Simulation summary

- monoclinic gadolinium oxide (C2/m), (001) in-plane biaxial strain of -2.4%: DFT (PBEsol) net moment 2.80 μB per atom
- Hf<sub>3</sub>C<sub>2</sub> (P6<sub>3</sub>/mmc): DFT-LDA density of states within about 0.2 eV of the Fermi level 0.258 states/eV per atom
- ZnO (zinc oxide) (P4<sub>2</sub>/mnm), at 3 GPa: DFT-LDA (remark: without LO-TO splitting) top optical phonon 630 cm⁻¹ [experiment: ZnO (P63mc) at ambient pressure: highest zone-centre phonon 551.7 cm⁻¹ (single crystal, 10 K, inelastic neutron scattering)]
- Ta2Nb2CN3 (I4/mmm): r2SCAN meta-GGA lattice constant a 4.421 Å, lattice constant c 8.868 Å, density 11.53 g/cm³, mean distance to the nearest neighbour 2.191 Å, shortest distance from Nb to its first shell of neighbours 2.158 Å, longest distance from Nb to its first shell of neighbours 2.276 Å